Calculated properties

Q: What does PBEsol+DMFT give for copper gallium tungsten oxide (CuGaW₂O₆) in R3?
A: The largest local d moment surviving at long times in the paramagnet is 0.005 μB, the max. d-shell μ_inst is 0.216 μB and the mass enhancement m*/m is 1.000.

Q: What does PBEsol give for elemental manganese in R-3m (-2% (0001) biaxial strain) (remark: without LO-TO splitting)?
A: The highest Γ-point phonon frequency is 291 cm^-1.

Task: estimate the SCAN+rVV10 result for the Sc-Ir-Ga compound ScIr₂Ga in Fm-3m (under biaxial strain of +2% in the (110) plane, other dimensions fixed).
Answer: average DOS within approximately ±0.2 eV of the Fermi level 0.100 states/eV per atom, E_strain 18.40 meV per atom and average in-plane stress (tensile positive) 9.803 GPa

Q: What does PBEsol give for the Mg-Ti-Pd-In compound MgTiPdIn in P4mm (cell parameters taken from MgTiCuIn)?
A: The phonon-limited basal-plane resistivity at 300 K is 48.83 uOhm cm, the c-axis electron-phonon resistivity at 300 K is 36.83 uOhm cm, the EPC constant λ is 0.799 and the conduction-electron mean free path at 300 K is 4.094 nm.

Q: What does r2SCAN give for SnGeSi in P-3m1 (under biaxial strain of +4.5% in the (0001) plane, other dimensions fixed)?
A: The average DOS within approximately ±0.2 eV of the Fermi level is 0.048 states/eV per atom, the E_strain is 45.64 meV per atom and the average in-plane stress (tensile positive) is 5.823 GPa.

Task: estimate the PET-OMAD-S+D3(BJ) (machine-learned potential) result for wurtzite beryllium monoxide in P6₃mc (+1% (10-10) biaxial strain).
Answer: mean atomic volume 6.9 Å^3/atom
Measurements on unstrained BeO (P63mc) find a volume of 6.90 Å³/atom (diffraction).

Q: What does PBEsol give for the Zr-In-Zn compound Zr₂InZn₆ in P6/mmm?
A: The mean atomic volume is 16.9 Å^3/atom.

Task: estimate the PET-MAD-S 1.6 (machine-learned potential) result for indium mononitride in P6₃/mmc.
Answer: mean atomic volume 12.9 Å^3/atom
In experiments on InN (P63mc), the volume is 15.39 Å³/atom (diffraction).